First-principles data

- Be3AlV2O8 (P21/m): r2SCAN+U bulk modulus 217 GPa
- ErMn2 (P63/mmc): r2SCAN bulk modulus 58 GPa
- Zr3Ti3Cr6Ge5Si (P-62m, No. 189): r2SCAN bulk modulus 125 GPa
- Sc2Mo3Mn4Al3C6 (P-62m): r2SCAN bulk modulus 157 GPa
- Li5CuO3 (P3m1, No. 156): r2SCAN bulk modulus 92 GPa
- Ba2Zn4Mn2As2Te5 (P-3m1, No. 164): r2SCAN+rVV10 bulk modulus 45 GPa
- Ti3Ni2B6 (Cmmm, No. 65): r2SCAN bulk modulus 230 GPa
- AgAlTe2 (Pmc21): r2SCAN bulk modulus 46 GPa
- ScPtAs (F-43m, No. 216): r2SCAN bulk modulus 130 GPa
- ordered ZnSn0.5Ge0.5P2 (I-4, No. 82): r2SCAN bulk modulus 79 GPa
- scheelite LuVO4: r2SCAN bulk modulus 166 GPa; vs lab value: LuVO4 (I41/amd): bulk modulus = 147 GPa (powder, high-pressure X-ray diffraction in methanol-ethanol)
- TiP (F-43m, No. 216): r2SCAN bulk modulus 92 GPa